Computed values

C6Cl4O2 [P2_1/c, No. 14], 4.5 GPa by rVV10 (remark: without LO-TO splitting) -> top optical phonon 1635 cm⁻¹ [measured: C6Cl4O2 (P21/c) at ambient pressure: highest zone-centre phonon = 1690 cm⁻¹ (powder, FTIR absorption)]
Zn5Cd3S6Te2 [P3m1, No. 156], (0001) biaxial strain, ε = -1.6% by HSE06 -> lattice constant a 4.022 Å, lattice constant c 27.05 Å, density 4.871 g/cm³, mean distance to the nearest neighbour 2.421 Å, shortest distance from Te to its first shell of neighbours 2.569 Å, longest distance from Te to its first shell of neighbours 2.806 Å
Co4Sc3LaGe2Si2 [I4mm, No. 107], biaxially strained by -3% in the (001) plane, cell otherwise fixed by PBEsol -> density of states within about 0.4 eV of the Fermi level 0.788 states/eV per atom, energy relative to the unstrained cell 24.38 meV/atom, mean in-plane stress, positive in tension -8.759 GPa
Pt2Se3 [R-3m, No. 166], (0001) biaxial strain, ε = -1% by rev-vdW-DF2 -> calculated band gap 0.0 eV
Mo3TiSe2Te6 [P3m1, No. 156] by r2SCAN+rVV10 -> volume 25 Å³ per atom
GaInNa2Te4 [Amm2, No. 38] by HSE06 -> density 4.243 g/cm³, mean distance to the nearest neighbour 2.780 Å
Sn3AuPd12 [P4/mmm, No. 123], uniaxial strain ε = +1% along [001] by r2SCAN -> density of states within about 0.4 eV of the Fermi level 0.695 states/eV per atom, energy relative to the unstrained cell 0.414 meV/atom, uniaxial stress, positive in tension 0.826 GPa
As2SeSBr2 [Pm] by r2SCAN+rVV10 (remark: doubtful) -> mean electron mass 0.43 electron masses